Computed values

Task: estimate the r2SCAN, of the electrons alone result for monoclinic YBi₂S₄Br [C2/m].
Answer: refractive index anisotropy (Δn) 0.262 and index of refraction (n) 2.922

Task: estimate the HSE06, of the electrons alone, at long wavelengths result for rhombohedral LaBiAl₂O₆ [R3].
Answer: refractive index anisotropy (Δn) 0.045 and index of refraction (n) 2.187

Task: estimate the r2SCAN, of the electrons alone, at long wavelengths result for orthorhombic K₂PdP₂ [Cmcm].
Answer: refractive index anisotropy (Δn) 0.906 and index of refraction (n) 2.620

Q: What does HSE06, of the electrons alone, at long wavelengths give for A-type yttrium sesquioxide?
A: The refractive index anisotropy (Δn) is 0.049 and the index of refraction (n) is 1.976.
Experimentally, Y2O3 (bixbyite, Ia-3) has a refractive index of 1.8892 (at 1000 nm).

Q: What does HSE06, of the electrons alone, at long wavelengths give for tetragonal potassium tetracyanopalladate [I4₁/amd]?
A: The refractive index anisotropy (Δn) is 0.213 and the index of refraction (n) is 1.543.

Q: What does r2SCAN, of the electrons alone, at long wavelengths give for rhombohedral Rb₂KTlCl₄ [R3̄m]?
A: The refractive index anisotropy (Δn) is 0.012 and the index of refraction (n) is 1.756.

Task: estimate the r2SCAN, of the electrons alone, at long wavelengths result for α-quartz beryllium difluoride.
Answer: refractive index anisotropy (Δn) 0.003 and index of refraction (n) 1.352
As measured, BeF2 (amorphous) has a refractive index of 1.275 (visible light, printed wavelength doubtful).

Task: estimate the r2SCAN, of the electrons alone, at long wavelengths result for tetragonal thorium nitride bromide [P4/nmm].
Answer: refractive index anisotropy (Δn) 0.187 and index of refraction (n) 2.389

Task: estimate the HSE06, of the electrons alone, at long wavelengths result for CdNb2O6 [P-3].
Answer: refractive index anisotropy (Δn) 0.327 and index of refraction (n) 2.085

Task: estimate the r2SCAN, of the electrons alone, at long wavelengths result for tetragonal CsLi₂PbCl₅ [P4/mmm].
Answer: refractive index anisotropy (Δn) 0.072 and index of refraction (n) 1.811

Task: estimate the r2SCAN, of the electrons alone result for Sn3SeI2Br2 [P-3m1].
Answer: refractive index anisotropy (Δn) 0.726 and index of refraction (n) 2.845

Q: What does r2SCAN, of the electrons alone, at long wavelengths give for tetragonal K₂TeI₄ [P4/mmm]?
A: The refractive index anisotropy (Δn) is 0.483 and the index of refraction (n) is 1.998.

Q: What does r2SCAN, of the electrons alone give for monoclinic strontium metavanadate [C2/m]?
A: The refractive index anisotropy (Δn) is 0.223 and the index of refraction (n) is 1.934.

Q: What does r2SCAN, of the electrons alone, at long wavelengths give for tetragonal Pb₂ThO₄ [I4/mmm]?
A: The refractive index anisotropy (Δn) is 0.039 and the index of refraction (n) is 2.347.

Q: What does r2SCAN, of the electrons alone give for monoclinic Tl₄CaBr₆ [C2/m]?
A: The refractive index anisotropy (Δn) is 0.063 and the index of refraction (n) is 1.986.

Task: estimate the r2SCAN, of the electrons alone, at long wavelengths result for herzenbergite (stannous sulfide).
Answer: refractive index anisotropy (Δn) 0.279 and index of refraction (n) 3.529
Measurements on SnS (Pnma) find a refractive index of 3.6 (single crystal, doped, infrared reflectivity).